| compound | space group | system | functional | remark | formation energy from the elements [eV atom⁻¹] | experiment |
|---|---|---|---|---|---|---|
| SiGe7 | P-4m2 | - | r2SCAN | - | 0.01 | - |
| CaGa2 | R-3m | - | PBEsol | - | -0.21 | CaGa2 (P63/mmc): formation enthalpy = -116 kJ/mol (give or take 0.05, at 298 K, by liquid-gallium solution calorimetry) |
| orthorhombic Au3La4Li | Pmm2 | - | HSE06 | - | -0.61 | - |
| hexagonal Cd2CoSn | P63/mmc | - | PBEsol | - | 0.04 | - |
| AuAgS4 | P2/c | - | PET-OMat-S (machine-learned potential) | - | -0.02 | - |
| trigonal S2Se2Te2Zr3 | P3m1 | - | r2SCAN+rVV10 | doubtful: it includes the strain energy of another functional's geometry | -1.28 | - |
| orthorhombic ordered Sc0.6In0.2Ga0.2N | Imm2 | - | MACE-MPA-0 (machine-learned potential) | - | -1.09 | - |
| tetragonal PdTa4 | I4/m | - | HSE06 | - | -0.15 | - |
| rhombohedral NSc3 | R-3c | - | mBEEF | doubtful: it includes the strain energy of another functional's geometry | -0.90 | - |
| cubic BIr6Ti2 | Fm-3m | - | BEEF-vdW | - | -0.68 | - |
| Ag2Al2STe3 | P1 | P1 order with 42% unlike pairs | SevenNet-0 (machine-learned potential) | - | -0.46 | - |
| rhombohedral ordered Sb1.5P2As0.5Al | R3m | - | AM05 | doubtful: it includes the strain energy of another functional's geometry | 0.03 | - |
| tetragonal Ag2Ga3Sc6Sn | I4mm | - | HSE06 | - | -0.51 | - |
| tetragonal RuTa2W2 | I4/mmm | - | optB88-vdW | doubtful: it includes the strain energy of another functional's geometry | -0.21 | - |
| orthorhombic AgCuNi4 | Amm2 | - | SOGGA | doubtful: it includes the strain energy of another functional's geometry | 0.18 | - |
| GeBi2S2Te2 | Pmm2 | - | optB86b-vdW | doubtful: it includes the strain energy of another functional's geometry | -0.17 | - |
| SrNiIrSn2 | P4/nmm | - | PET-OMat-S (machine-learned potential) | - | -0.43 | - |
| MnIrCoGe | F-43m | - | RPA@PBEsol | doubtful: it includes the strain energy of another functional's geometry | -0.29 | - |
| rhombohedral NiO3Zr | R-3 | - | r2SCAN | - | -2.58 | - |
| rhombohedral F6SrW | R-3m | - | PBEsol | - | -2.82 | - |
| hexagonal CsHfI3 | P63/mmc | - | r2SCAN | - | -1.24 | - |
| trigonal CrGa2S4 | P-3m1 | - | r2SCAN+rVV10 | - | -0.89 | - |
| rhombohedral AuCu3DyIn | R3m | - | MACE-MPA-0 (machine-learned potential) | - | -0.35 | - |
| rhombohedral AuBaCu2 | R-3m | - | r2SCAN | - | -0.26 | - |